Simulation summary

compound  space group  theory  remark  result  experiment
TlTiTe2  #160  r²SCAN+rVV10  the magnetic order is undecided  magnetic moment 0.24 μB/atom  -
LiVMoO4  #74  r2SCAN meta-GGA  -  formation energy -2.29 eV/atom  -
Pb2Fe2O5  #119  PBE+U  -  density 6.48 g/cm³  Pb2Fe2O5 (tetragonal): density 8180 kg/m³
ScMnNi4  #216  r2SCAN meta-GGA  -  volume 12.7 Å³/atom  -
MnSnN2  #33  r²SCAN+rVV10  -  formation energy -0.23 eV/atom  -
CrVO4-type ferric orthophosphate  -  r2SCAN meta-GGA  -  magnetic moment 0.00 μB/atom  -
Mg3ZnO3F2  #156  r²SCAN+rVV10  -  shear modulus 44 GPa; Young's modulus 111 GPa  -
CaIn2Te4  #82  r2SCAN meta-GGA  -  density 4.66 g/cm³; cohesive energy 3.08 eV/atom  -
Po2S  #160  r²SCAN+rVV10  -  formation energy -0.01 eV/atom  -
RuP4  C2/c  r2SCAN meta-GGA  -  density 4.73 g/cm³; energy above competing phases 37 meV/atom; cohesive energy 4.46 eV/atom  RuP4 (r (CdP4 type), P21/c): density 4.86 g/cm³ (298 K, X-ray density)
ε-iron(III) oxyhydroxide  #31  r2SCAN meta-GGA  -  largest atomic moment 3.77 μB; magnetisation 0.00 T; lead of parallel spins over the best other order -286 meV per magnetic atom  FeO(OH) (Pnma): ordered moment 3.8 μB (powder, for Fe, quoted from Bocquet and Kennedy); FeO(OH) (α, goethite, Pnma): saturation magnetisation 0.0025 T (298 K, approximate, weak ferromagnetism of antiferromagnet)
Li14Si3O13  #5  HSE06 hybrid DFT  -  theoretical least direct gap 6.61 eV  -
UOs2Be2  #139  r2SCAN meta-GGA  -  magnetic moment 0.38 μB/atom  -
Mn2SiB2  P63/mmc  r2SCAN meta-GGA  -  formation energy -0.20 eV/atom  -
Ca2PtRhO6  #14  r2SCAN meta-GGA  -  formation energy -1.81 eV/atom  -
Rb3FeO2  #136  HSE06 hybrid DFT  -  band gap by HSE06 2.35 eV  -